DFT results

DFT-r2SCAN gives the Y2Bi (001) surface (I4/mmm) (remark: on (001), next to Y) a barrier to splitting adsorbed CH4 in r2SCAN of 1.27 eV, a barrier to splitting gaseous CH4 in r2SCAN of 1.106 eV, an energy of CH4's fragments side by side in r2SCAN of -0.18 eV and a transition-state energy for splitting CH4 in r2SCAN of 1.11 eV. DFT-r2SCAN predicts that the Ti2WSi2 (221) surface (P4/mbm) has a surface energy of 2.40 J/m². a hybrid's calculation of manganese's light (HSE06 ΔSCF on r²SCAN+U's structure, scaled to measurement) predicts that Mg2GeSe4 (Pnma) has an energy of Mn²⁺'s emission of 1.77 eV. an independent-particle absorption spectrum with spin-orbit coupling (r²SCAN, with HSE06's shift) gives ordered Mg0.5Hg0.5Te (R3m) (gap: HSE06, wavelength: 589, thickness: 500) a calculated height of the onset of absorption above the band gap with spin-orbit coupling of 0.09 eV, a refractive index at 589 nm with spin-orbit coupling of 3.01 and a birefringence at 589 nm with spin-orbit coupling of 0.075.